We ran HSE06 on TaPdRhAl (I4/mmm) and found that its cell volume per atom is 15 A^3/atom.
When CdZn3Te2Se2 (Pmm2, orthorhombic) is calculated with HSE06, the highest Γ-point phonon frequency of the simulation cell is 205.9 1/cm and the CdZn3Se4–CdZn3Te4 mixing energy (Pmm2 endmembers as reference) is 19.22 meV/atom.
When TiSn3S6Te2 (P3m1, trigonal) (-4.5% strain along [11-20], no Poisson relaxation) is calculated with r2SCAN+D3(BJ) (remark: without LO-TO splitting), the highest-frequency Γ mode without LO–TO splitting is 370 1/cm.
We ran r2SCAN on RuPdSi2 (P4/mmm, tetragonal) and found that its N(E) within ~0.2 eV of EF is 0.400 states/eV per atom, its average band velocity magnitude at EF is 5.544 10⁵ m/s, its direction-averaged Drude plasma frequency is 5.639 eV, its basal-plane Drude plasma energy ħω_p is 5.565 eV, its c-axis Drude plasma frequency is 5.784 eV and its direction-averaged ρλ is 11.48 10⁻¹⁶ Ω m².
We ran BEEF-vdW on scheelite LuNbO4 (I41/a) and found that its ΔEf is -3.2 eV atom⁻¹.
When MgTiCu4In2 (P4/mmm, tetragonal) is calculated with HSEsol, the lowest optical phonon frequency at Γ (imaginary shown as negative) is 55.48 1/cm.
We ran r2SCAN on BaHfP2O8 (P-3m1) (+1.5% biaxial strain in the (0001) plane, other dimensions held) and found that its average nearest-neighbor distance ⟨dNN⟩ is 1.698 angstrom, its minimum first-shell distance around P is 1.505 angstrom and its maximum distance from P to its first-shell neighbors is 1.550 angstrom.
When Sn3Pt2S8Se2 (P3m1) is calculated with rVV10, the elastic stiffness constant C44 is 12.22 GPa and the Poisson's ratio νH in the Hill approximation is 0.266.
When MgCuZnCdSe4 (I-4, tetragonal) is calculated with HSE06, the cell volume per atom is 25 A^3/atom.
We ran SevenNet-l3i5 (machine-learned potential) on LiLuNiSn (F-43m) and found that its ΔEf is -0.6 eV atom⁻¹.
We ran RS-DDH on alpha-CO (pressurized to 1.5 GPa) and found that its calculated smallest valence-to-conduction band gap at the same k-point is 11.06 eV.
We ran MN12-SX on TaCr2 (Fd-3m, cubic) (+2% strain applied along the [111] axis) and found that its N(E) within ~0.2 eV of EF is 0.481 states/eV per atom.
We ran PBEsol on Zr2WMo (P4mm, tetragonal) and found that its elastic stiffness constant C33 is 175.3 GPa, its elastic stiffness constant C44 is 64.93 GPa, its direction-averaged Drude plasma frequency is 5.378 eV, its basal-plane Drude plasma energy ħω_p is 5.782 eV, its c-axis Drude plasma frequency is 4.463 eV and its direction-averaged ρλ is 8.700 10⁻¹⁶ Ω m².
When GeSi3 (P-4m2) is calculated with revTPSS, the calculated smallest valence-to-conduction band gap at the same k-point is 0.548 eV.
We ran PBEsol on InGa3As4 (P3m1, trigonal) and found that its ΔEf is -0.3 eV atom⁻¹.
When Zn2STe (P3m1, trigonal) (+2.4% biaxial strain in (11-20), no Poisson relaxation) is calculated with r2SCAN, the strain energy per atom is 11.69 meV/atom and the mean biaxial stress (tension positive) is 3.091 GPa.
When BaNiPF (P4/nmm, tetragonal) (under biaxial strain of -0.8% in the (001) plane) is calculated with LDA, the calculated E_gap is 0.0 eV.
We ran HISS on Sr3SbBr3 (Pm-3m) (remark: without LO-TO splitting) and found that its highest-frequency Γ mode without LO–TO splitting is 164 1/cm.
When GaZn5 (P-3m1, trigonal) is calculated with r2SCAN, the N(E) within ~0.2 eV of EF is 0.250 states/eV per atom, the direction-averaged Drude plasma frequency is 10.96 eV, the basal-plane Drude plasma energy ħω_p is 11.51 eV, the c-axis Drude plasma frequency is 9.796 eV, the direction-averaged ρλ is 6.465 10⁻¹⁶ Ω m² and the ab-plane ρ × λ is 5.979 10⁻¹⁶ Ω m².
We ran HSE06 on Mg3MnFe2Pt6 (Cmmm, orthorhombic) (remark: not the ground state) and found that its calculated E_gap is 0.0 eV.
We ran GAM on TaSn (Cmmm, orthorhombic) and found that its N(E) within ~0.4 eV of EF is 0.554 states/eV per atom.
We ran PET-OMat-S (machine-learned potential) on ZrTiCu (I4mm, tetragonal) and found that its lowest optical phonon frequency at Γ (imaginary shown as negative) is 144.0 1/cm.
We ran r2SCAN on TeO2 (C2, monoclinic) (pressurized to 1.5 GPa) (remark: doubtful: it relaxed to a cell whose proportions differ from the given one's by over 8%) and found that its cell volume per atom is 15 A^3/atom. Experiment gives TeO2 (P41212) at ambient pressure a volume of 14.70 Å³/atom (diffraction).
We ran WC on CdAlGaSe3Te (P1, triclinic) (remark: doubtful: it includes the strain energy of another functional's geometry) and found that its ΔEf is -0.6 eV atom⁻¹.
When CaO (P63/mmc, hexagonal) is calculated with r2SCAN, the VRH shear modulus G is 35.86 GPa, the VRH Young's modulus is 95.42 GPa, the elastic stiffness constant C11 is 124.4 GPa, the elastic stiffness constant C12 is 96.82 GPa and the elastic stiffness constant C13 is 48.89 GPa. When CaO (Fm-3m) is measured, the shear modulus is 81 GPa and the Young's modulus is 181 GPa (polycrystal, 273 K).
When MgSc2Co2 (Immm, orthorhombic) (pressurized to 1.5 GPa) is calculated with PBEsol, the cell volume per atom is 16 A^3/atom.
When TiRhP (P-62m, hexagonal) is calculated with LDA (remark: doubtful: it includes the strain energy of another functional's geometry), the ΔEf is -1.2 eV atom⁻¹.
We ran B3LYP on Ba4PoTe3 (Pm-3m) (+1.6% biaxial strain in the (001) plane) and found that its calculated E_gap is 2.7 eV.
When CsNaZnS2 (I-4m2, tetragonal) is calculated with HSE06, the ΔEf is -1.1 eV atom⁻¹.
We ran HSE12+SOC on WVSiGe3 (Amm2) and found that its N(E) within ~0.2 eV of EF is 0.261 states/eV per atom.
When ScCuNiSn (F-43m) is calculated with r2SCAN, the calculated E_gap is 0.0 eV.
We ran PBEsol on SrHg3Ga (I4mm, tetragonal) (remark: without LO-TO splitting) and found that its highest-frequency Γ mode without LO–TO splitting is 181 1/cm.